Calculated properties

According to r2SCAN+rVV10+SOC, orthorhombic NbIrSi (space group Pnma) has a formation energy of -0.9 eV per atom. According to HSE, RhPt2Al2 (space group Cmmm) (remark: doubtful: it includes the strain energy of another functional's geometry) has a formation energy of -1.1 eV per atom. According to r²SCAN, monoclinic Ag4InGa (space group C2/m) (SL with (m, n) = (2, 2)) has a formation energy of 0.0 eV per atom. According to rMS-RPBEl, cubic Mn2VSi (space group F-43m) (remark: doubtful: it includes the strain energy of another functional's geometry) has a formation energy of -0.2 eV per atom. According to RPA@r2SCAN, Ca2VO3 (space group P-3m1) (remark: not the ground state) has a formation energy of -2.8 eV per atom. At the optB88-vdW level, Sc4SbAsS2 (space group R-3m) (2 + 2 superlattice) (remark: doubtful: it includes the strain energy of another functional's geometry) shows a formation energy of -1.6 eV per atom. According to GGA-PBEsol, LaCN2Br (space group P21/m) has a formation energy of -1.2 eV per atom. According to BEEF-vdW, tetragonal Zr4Mn (space group I4/m) has a formation energy of 0.0 eV per atom. According to optB88-vdW, monoclinic Zr2CoNiGe2 (space group P2_1/c) (SL with (m, n) = (2, 2)) (remark: doubtful: it includes the strain energy of another functional's geometry) has a formation energy of -0.7 eV per atom. At the MACE-MPA-0 (machine-learned potential) level, BaSrFe2Co2P4 (space group C222) (1 + 1 superlattice) shows a formation energy of -0.8 eV per atom. According to TM, cubic TaW (space group Pm-3m) has a formation energy of -0.1 eV per atom. According to SOGGA, hexagonal cesium cadmium bromide (space group P6_3/mmc) has a formation energy of -1.4 eV per atom. In the lab, it shows a formation enthalpy of -1.54 eV/atom (powder, 298.1 K, solution calorimetry). According to MACE-MPA-0 (machine-learned potential), hexagonal Cu10AlIn (space group P-62m) (SL with (m, n) = (2, 2)) has a formation energy of 0.0 eV per atom. At the SevenNet-l3i5 (machine-learned potential) level, rhombohedral BaHgO2 (space group R-3m) shows a formation energy of -1.6 eV per atom. At the SCAN level, monoclinic Mg2SnGeO6 (space group C2/m) (SL with (m, n) = (1, 1)) (remark: doubtful: it includes the strain energy of another functional's geometry) shows a formation energy of -2.2 eV per atom. At the GGA-PBEsol level, orthorhombic HfTaSi (space group Ima2) shows a formation energy of -0.7 eV per atom. At the GGA-PBEsol level, FeCo2Al (space group Fm-3m) shows a formation energy of -0.4 eV per atom. In the lab, FeCo2Al (alloy, Pm-3m) shows a formation enthalpy of -90 kJ/mol (298 K, high-temperature direct synthesis calorimetry). At the GGA-PBEsol level, B1 potassium bromide shows a formation energy of -1.9 eV per atom. Experiment gives it a formation enthalpy of -94.06 kcal/mol (298 K). According to PET-OMat-S (machine-learned potential), trigonal CsRbZn2SbP (space group P-3m1) (SL with (m, n) = (2, 2)) has a formation energy of -0.3 eV per atom. At the r²SCAN level, osbornite (titanium nitride) shows a formation energy of -2.0 eV per atom. Measurements on it find a formation enthalpy of -336.2 kJ/mol, or -1.742 eV/atom (B1, 298 K). According to HSE, monoclinic Nb4Se3S3 (space group Pm) (SL with (m, n) = (1, 1)) has a formation energy of -1.1 eV per atom. At the PET-OMat-S (machine-learned potential) level, hexagonal nickel germanide (space group P6/mmm) shows a formation energy of -0.2 eV per atom. According to MS-PBEl, monoclinic MnRuAs4 (space group P2/m) (remark: doubtful: it includes the strain energy of another functional's geometry) has a formation energy of -0.3 eV per atom. At the vdW-DF2 level, orthorhombic MnFe (space group Cmcm) (remark: doubtful: it includes the strain energy of another functional's geometry) shows a formation energy of 0.1 eV per atom.